Computed values

kesterite-type Cu2NiS4Sn, -2.25% biaxial strain in the (001) plane
functional: PBE
D(E) averaged from about 0.2 eV below to about 0.2 eV above EF: 0.636 states/eV per atom
spin polarisation of the electronic states near the Fermi level: -18.18 %
highest spin moment of any atom: 0.444 Bohr magnetons

MoTiN [Pmn21]
functional: PBE
D(E) averaged from about 0.2 eV below to about 0.2 eV above EF: 0.551 states/eV per atom

C4Nb3Zr3 [P3m1], at 5 GPa
functional: r2SCAN
D(E) averaged from about 0.2 eV below to about 0.2 eV above EF: 0.434 states/eV per atom

WSe3 [P4/nmm]
functional: r2SCAN
remark: doubtful
D(E) averaged from about 0.2 eV below to about 0.2 eV above EF: 0.290 states/eV per atom

rock-salt BTi [Fm-3m]
functional: optB88-vdW
D(E) averaged from about 0.2 eV below to about 0.2 eV above EF: 0.594 states/eV per atom
⟨vF⟩: 5.834 10⁵ m/s

B2 AlRu, on the lattice of TiRu
functional: PBE
D(E) averaged from about 0.2 eV below to about 0.2 eV above EF: 0.912 states/eV per atom
⟨vF⟩: 4.942 10⁵ m/s
GH: 83.36 GPa
E_VRH: 210.0 GPa
elastic stiffness coefficient c11: 236.3 GPa
elastic stiffness coefficient c12: 100.0 GPa
observed: unstrained AlRu (Pm-3m): shear modulus 106 GPa (polycrystal, experimental column of Table 8), Young's modulus 271 GPa (polycrystal, experimental column of Table 8)

B2LuRu3 [P6/mmm], +1.5% biaxial strain in the (0001) plane
functional: LDA
D(E) averaged from about 0.2 eV below to about 0.2 eV above EF: 0.637 states/eV per atom

ClZr, sheet
functional: r2SCAN
D(E) averaged from about 0.2 eV below to about 0.2 eV above EF: 0.192 states/eV per atom

ordered Zr0.5Ti0.5Te2, sheet, -3% biaxial strain in its plane
functional: PBEsol
remark: doubtful
D(E) averaged from about 0.2 eV below to about 0.2 eV above EF: 0.437 states/eV per atom

CuTi [P3m1]
functional: vdW-DF-C09
D(E) averaged from about 0.2 eV below to about 0.2 eV above EF: 1.087 states/eV per atom

LiPt2Zr [Fm-3m], at 4 GPa
functional: PBEsol
D(E) averaged from about 0.2 eV below to about 0.2 eV above EF: 0.466 states/eV per atom
⟨vF⟩: 7.581 10⁵ m/s

Fe2Ni2PdPt3 [Pmmm]
functional: LAK
D(E) averaged from about 0.2 eV below to about 0.2 eV above EF: 0.516 states/eV per atom
spin polarisation of the electronic states near the Fermi level: -51.94 %
highest spin moment of any atom: 3.481 Bohr magnetons